{"formula": "MgScCu", "sg": "I4mm", "xc": "DFT-LDA", "formation energy per atom [eV per atom]": -0.12}
{"formula": "L1₁-ordered PtCu", "case": "at 3 GPa", "xc": "rev-vdW-DF2", "lowest zone-center optical phonon frequency (negative if imaginary) [cm-1]": 111.4}
{"formula": "ZrGe₂N₄", "sg": "R3m, #160", "xc": "PET-OMAD-S+D3(BJ) (machine-learned potential)", "mean atomic volume [A^3/atom]": 11.1}
{"formula": "SrOCl", "sg": "C2/m", "xc": "rVV10", "remark": "doubtful", "CBM effective mass [mₑ]": 1.28}
{"formula": "SnSi₂Ge₂O₉", "sg": "C2, #5", "xc": "HSE", "polycrystalline transverse sound velocity [km/s]": 3.317, "Debye temperature derived from elastic moduli [K]": 481.1}
{"formula": "Mg₄ZnO₅", "sg": "R3̄m, #166", "xc": "GGA-PBEsol", "reciprocal of the direction-averaged inverse hole effective mass [mₑ]": 1.177, "VRH shear modulus G [GPa]": 106.3, "aggregate Young's modulus Y (VRH) [GPa]": 262.0, "C11 [GPa]": 323.2, "C12 [GPa]": 88.22}
{"formula": "Ti₂CuGe", "sg": "P4/mmm, #123", "case": "under biaxial strain of +0.5% in the (001) plane", "xc": "GGA-PBEsol", "lowest zone-center optical phonon frequency (negative if imaginary) [cm-1]": 116.5}
{"formula": "η-Mn₃N₂", "xc": "PBEsol+DMFT", "largest paramagnetic-state d-shell local moment at long times [μ_B]": 4.196, "maximum equal-time d-shell moment [μ_B]": 4.301}
{"formula": "BaSrCuGe", "sg": "R3m", "xc": "PET-MAD-S 1.6 (machine-learned potential)", "C44 [GPa]": 2.03, "Voigt-Reuss-Hill Poisson ratio ν_VRH": 0.296}
{"formula": "MgAu2AgAl2", "sg": "P-3m1", "xc": "HSE", "remark": "doubtful: it includes the strain energy of another functional's geometry", "formation energy per atom [eV per atom]": -0.37}
{"formula": "RbCsMgBrCl3", "sg": "I4mm", "xc": "r2SCAN+D3(BJ)", "CBM effective mass [mₑ]": 0.40}
{"formula": "Fe₃CoB₂", "sg": "Fmm2, #42", "xc": "optB86b-vdW", "electronic density of states near the Fermi level (within about 0.2 eV) [states/eV per atom]": 0.775, "spin polarisation in the vicinity of the Fermi level [%]": -14.88, "largest single-site spin moment (m_max) [μ_B]": 1.954}
{"formula": "hexagonal ZrO", "case": "under uniaxial strain of +0.8% in the [11̄00] direction", "xc": "r²SCAN", "remark": "without LO-TO splitting", "maximum zone-center phonon frequency (no LO-TO splitting) [cm-1]": 523}
{"formula": "Eu₄CdSTe₄", "sg": "R3m, #160", "xc": "PET-OMat-S (machine-learned potential)", "VRH shear modulus G [GPa]": 18.92, "aggregate Young's modulus Y (VRH) [GPa]": 48.77, "C11 [GPa]": 61.96, "C12 [GPa]": 24.61, "C13 [GPa]": 27.99, "C33 [GPa]": 60.81}
{"formula": "CsCl-type LiPd", "sg": "Pm-3m", "xc": "TPSS", "mean atomic volume [A^3/atom]": 13.0, "expt.": "volume = 13.31 Å³/atom (diffraction)"}
{"formula": "TiSi₄TaC₆", "sg": "P3m1, #156", "case": "under biaxial strain of +1.2% in the (101̄0) plane", "xc": "r2SCAN+SOC", "calculated VBM–CBM gap [eV]": 0.00}
{"formula": "InVO4", "sg": "Pnc2", "xc": "r²SCAN", "D_calc [g/cm3]": 5.584, "mean nearest-neighbour distance [Å]": 1.811, "lattice parameter a [Å]": 4.983, "b [Å]": 4.665, "lattice parameter c [Å]": 5.878, "mean distance d_avg of the 4 nearest atoms from the V site [Å]": 1.758, "expt.": "InVO4 (phase not stated): density = 4.61 g/cm³ (crystalline phase)"}
{"formula": "YIn₂Al", "sg": "P4/mmm, #123", "xc": "r²SCAN", "intraband plasma frequency ωp (isotropic average) [eV]": 6.318, "unscreened plasma energy in the basal plane [eV]": 6.466, "ħω_p,c [eV]": 6.009, "mean ρ0 × λ over crystal directions [10⁻¹⁶ Ω m²]": 11.73, "bulk resistivity × MFP, basal plane [10⁻¹⁶ Ω m²]": 11.12, "ρ0λ along c [10⁻¹⁶ Ω m²]": 13.16}
{"formula": "Li2S", "sg": "Pnma", "case": "-0.5% biaxial strain in the (100) plane", "xc": "r²SCAN", "total energy per atom referenced to zero strain [meV per atom]": 0.228, "mean in-plane stress (negative in compression) [GPa]": -0.518}
{"formula": "ScInSe₂", "sg": "P6₃/mmc, #194", "case": "under biaxial strain of +2% in the (0001) plane", "xc": "GGA-PBEsol", "mean atomic volume [A^3/atom]": 24.8}
{"formula": "Tl₂TeCl₂Br₄", "sg": "I4/m, #87", "xc": "revPBE0", "calculated Eg^dir [eV]": 4.012}
{"formula": "SnBrI₃", "sg": "P2₁, #4", "case": "at 1 GPa", "xc": "HSE06+D3(BJ)", "mean atomic volume [A^3/atom]": 37.9}
{"formula": "ZrCoNiSi2", "sg": "I-4m2", "case": "+2% uniaxial strain along [001], other dimensions held", "xc": "HSE", "lowest zone-center optical phonon frequency (negative if imaginary) [cm-1]": 161.6}
{"formula": "CsLiI₂", "sg": "Immm, #71", "xc": "HSE", "calculated VBM–CBM gap [eV]": 4.65}
{"formula": "Ca2SF2", "sg": "P-3m1", "xc": "GGA-PBEsol", "lowest zone-center optical phonon frequency (negative if imaginary) [cm-1]": 155.7, "one-third of the trace of the high-frequency dielectric tensor": 3.443, "lattice thermal conductivity (κxx + κyy + κzz)/3 at 300 K [W m-1 K-1]": 6.580, "phonon thermal conductivity κph in the plane normal to c at 300 K [W m-1 K-1]": 6.100, "c-axis lattice thermal conductivity at 300 K [W m-1 K-1]": 7.538, "average lattice thermal conductivity of the isotopically pure crystal at 300 K [W m-1 K-1]": 6.642}
{"formula": "Sr₃CaO₄", "sg": "Pm3̄m, #221", "xc": "sX-LDA", "calculated VBM–CBM gap [eV]": 4.57}
{"formula": "Hg3ZnTe4", "sg": "I-42m", "xc": "HSE", "formation energy per atom [eV per atom]": -0.36}
{"formula": "wurtzite GaP", "case": "under biaxial strain of +1.5% in the (112̄0) plane", "xc": "GGA-PBEsol", "lowest zone-center optical phonon frequency (negative if imaginary) [cm-1]": 76.54, "lattice thermal conductivity (κxx + κyy + κzz)/3 at 300 K [W m-1 K-1]": 93.15, "phonon thermal conductivity κph in the plane normal to c at 300 K [W m-1 K-1]": 95.42, "c-axis lattice thermal conductivity at 300 K [W m-1 K-1]": 88.61, "average lattice thermal conductivity of the isotopically pure crystal at 300 K [W m-1 K-1]": 101.9, "expt.": "GaP (F-43m): thermal conductivity = 110 W/(m K) (298 K, undoped); unstrained GaP (cubic, F-43m): thermal conductivity = 0.77 W/(cm K) (300 K); unstrained GaP (zincblende, F-43m): thermal conductivity = 110 W/(m K) (298 K)"}
{"formula": "Ag₂HfP₂", "sg": "P3̄m1, #164", "xc": "GGA-PBEsol", "calculated VBM–CBM gap [eV]": 0.00}
{"formula": "hexagonal BaBr₂", "sg": "P6̄2m, #189", "case": "under uniaxial strain of -3% in the [11̄00] direction", "xc": "PBE0", "calculated VBM–CBM gap [eV]": 5.73}
{"formula": "CsOsF6", "sg": "R-3", "case": "+3% uniaxial strain along [1-100], other dimensions held", "xc": "GAM", "magnetic moment [μB/atom]": 0.38}
{"formula": "RhCuGa₂", "sg": "I4̄m2, #119", "case": "with the lattice vectors of CoCuGa₂", "xc": "GGA-PBEsol", "electronic density of states near the Fermi level (within about 0.2 eV) [states/eV per atom]": 0.226, "Fermi velocity averaged over the Fermi surface [10⁵ m/s]": 8.282}